DFT results

DFT-LDA gives InFe3O6 in R3 a theoretical band gap of 0.6 eV.
DFT-LDA predicts that PtGe3Se3Te in P4/mmm (uniaxial strain ∥ [110]: +1%) has a theoretical band gap of 0.0 eV.
GW (G0W0 from PBE) gives SiC in Amm2 (biaxially strained by +3% in the (001) plane) a theoretical band gap of 0.9 eV. In the lab, unstrained SiC (4H, P63mc) shows a band gap of 3.26 eV (300 K).
DFT-LDA predicts that ScPb2TaS6 in Fm-3m has a theoretical band gap of 0.0 eV.
r²SCAN predicts that ordered BaSc2Hf0.5Zr0.5O6 in Pm has a theoretical band gap of 3.9 eV.
GGA-PBEsol gives MgCuZn in Imma (+1.6% biaxial strain in the (001) plane, other dimensions held) a theoretical band gap of 0.0 eV.
GGA-PBEsol predicts that ZrCoBi in F-43m (-1% uniaxial strain along [001]) has a theoretical band gap of 1.0 eV.
WC gives SrRu2As2 in I4/mmm (uniaxial strain ∥ [100]: -2%) a theoretical band gap of 0.0 eV. In the lab, unstrained SrRu2As2 (I4/mmm) shows a band gap of 0 eV (a metal, no gap).
HSE06@PBE gives Na3SbO3 in I-43m a theoretical band gap of 4.1 eV.
GW (G0W0 from PBE) predicts that Ge2SSe in P21/m (-0.8% uniaxial strain along [100]) has a theoretical band gap of 1.2 eV. Experiment gives unstrained Ge2SSe (alloy, Pnma) a band gap of 1.28 eV (optical absorption).
DFT-LDA gives Ga3PAsSb in P3m1 (+1.5% biaxial strain in the (0001) plane, other dimensions held) a theoretical band gap of 0.0 eV.
mBJ gives MgHgSe2 in R3m a theoretical band gap of 1.1 eV.